First-principles data

compound	symmetry	case	method	remark	result	observed
Li2IrMoO6	R3	-	DFT-r2SCAN	-	net magnetic moment μ 0.10 Bohr magnetons per atom	-
cubic perovskite AlBiO3	-	-	DFT-r2SCAN	-	length of lattice vector a 3.757 Å; ρ 8.890 g/cm3; mean nearest-neighbour distance 2.034 Å	AlBiO3 (perovskite, R3c): density 8.201 g/cm³ (from unit-cell volume)
InAlPAs	Pmm2	applied [100]–[010] shear of +1.8%	DFT-PBEsol	-	mean nearest-neighbour distance 2.485 Å; distance from phosphorus to the closest atom in its first coordination shell 2.400 Å; maximum distance from P to its first-shell neighbors 2.539 Å	-
cubic perovskite YAlO3	-	at p = 2.5 GPa	PBE0@PBE	-	calculated direct band gap 6.101 eV	-
PdPtS2	Pmm2	-	DFT-PBEsol	-	length of lattice vector a 3.474 Å; lattice constant b 6.084 Å; c lattice constant 6.941 Å; ρ 8.277 g/cm3; mean nearest-neighbour distance 2.305 Å	-
Li2MnCoAs2	P-4m2	+2.4% biaxial strain in the (001) plane	DFT-PBE	doubtful	net magnetic moment μ 0.24 Bohr magnetons per atom	-
YSc4GaN6	P4mm	+2% [001] uniaxial strain	r2SCAN0	-	calculated band gap Eg 1.95 eV	-
WS2	-	sheet, +1% biaxial strain in its plane	GLLB-SC	doubtful	directionally averaged hole effective mass (harmonic mean) 0.390 m_0	-
La2O3	P-4m2	-	PET-OMat-S (machine-learned potential)	-	elastic modulus C44 37.13 GPa; Poisson's ratio νH in the Hill approximation 0.286; polycrystalline P-wave velocity 5.146 km/s; transverse sound velocity vt of the polycrystalline aggregate 2.815 km/s; elastic-constant Debye temperature TD 351.0 K	La2O3 (P-3m1): Debye temperature 433 K
NiAl5	C2/m	+4.5% (001) biaxial strain	DFT-PBEsol	doubtful	E_strained − E_unstrained 25.26 meV per atom	-
wurtzite AlSb	P63mc	-	PBE+D3(BJ)	-	volume 29.0 Å³ per atom	AlSb (F-43m): volume 28.86 Å³/atom (diffraction)
Gd2O3	Ia-3	-	PBE0	-	maximum atom-resolved spin moment 6.882 Bohr magnetons	-
ordered Sn0.25Ge0.75O2	C2/m	-	DFT-PBE	-	calculated band gap Eg 0.88 eV	-
ordered In0.4Ga0.6As	C2	-	DFT-PBE	-	G_VRH 32.63 GPa; Young's modulus (Voigt–Reuss–Hill average) 81.71 GPa; Poisson's ratio νH in the Hill approximation 0.252; estimated Vickers hardness (empirical correlation) 4.927 GPa; polycrystalline P-wave velocity 4.347 km/s; transverse sound velocity vt of the polycrystalline aggregate 2.503 km/s	-
WMoSTe3	P3m1	+2.4% [1-100] uniaxial strain	rVV10	-	min. optical phonon freq. at Γ (imag. as negative) 22.65 cm^-1	-
rocksalt LaS	Fm-3m	-	PW91	-	mean density of states in a window of roughly ±0.2 eV centred on EF 0.577 states/eV per atom; avg. Fermi velocity vF 6.991 10⁵ m/s; G_VRH 40.38 GPa; Young's modulus (Voigt–Reuss–Hill average) 103.8 GPa; elastic modulus C11 192.7 GPa; elastic modulus C12 24.45 GPa	-